Computed values

Task: estimate the DFT (r2SCAN) result for Ni8Fe3S12 (P-31m, trigonal).
Answer: ΔHf -0.46 eV/atom

Task: estimate the hybrid DFT (HSE06) result for magnesium thioaluminate (MgAl2S4) (R-3m, rhombohedral).
Answer: theoretical electronic band gap 2.98 eV
In experiments on MgAl2S4 (Pnma), the band gap is 4.33 eV (single crystal, 13 K, optical absorption).

Task: estimate the DFT (r2SCAN) result for LaAuO2 (Pbcm, orthorhombic).
Answer: net magnetic moment μ 0.00 μB per atom

Task: estimate the hybrid DFT (HSE06) result for KSb(AsO4)2 (C2/m, monoclinic).
Answer: theoretical electronic band gap 4.07 eV

Task: estimate the an optimally tuned hybrid (PBE-based) result for Rb4Tl4CaO5 (C2/m, monoclinic).
Answer: tuned fraction of short-range exact exchange 21.7 % and ⟨r²⟩ − ⟨r⟩² of the Wannier function used for tuning 3.77 Å²

Task: estimate the r2SCAN+U result for FeScIrO6 (P42nm, tetragonal).
Answer: maximum local magnetic moment 3.90 μB, saturation magnetic polarisation Js 0.23 T, spin polarization ratio at the Fermi energy (absolute value) 8 % and energetic preference for ferromagnetism over the lowest-lying alternative ordering 37 meV per magnetic atom

Task: estimate the DFT-PBE result for HfNb2Sn (P42/mmc, tetragonal).
Answer: net magnetic moment μ 0.00 μB per atom

Q: What does DFT (r2SCAN) give for LiNi2Si2 (P4/nmm, tetragonal)?
A: The crystallographic density Dx is 4.53 g/cm^3, the decomposition energy (negative if stable) is 92 meV/atom, the cohesive energy is 4.41 eV/atom and the DOS at EF is 0.47 per eV per atom.

Task: estimate the r2SCAN+rVV10 result for (C2H10N2)(Br2)Br2 (C2/c, monoclinic).
Answer: ΔHf -0.38 eV/atom

Q: What does DFT (r2SCAN) give for K2OsNbO6 (Fm-3m, cubic)?
A: The volume per atom is 12.2 Å³/atom.

Task: estimate the DFT-PBE result for NaGaSe2 (Pna21).
Answer: crystallographic density Dx 3.70 g/cm^3, decomposition energy (negative if stable) 8 meV/atom and cohesive energy 3.09 eV/atom

Task: estimate the DFT-PBE result for CeGa2 (P6/mmm, hexagonal).
Answer: net magnetic moment μ 0.00 μB per atom
In experiments on CeGa2 (P6/mmm), the saturation moment per atom is 0.4667 μB.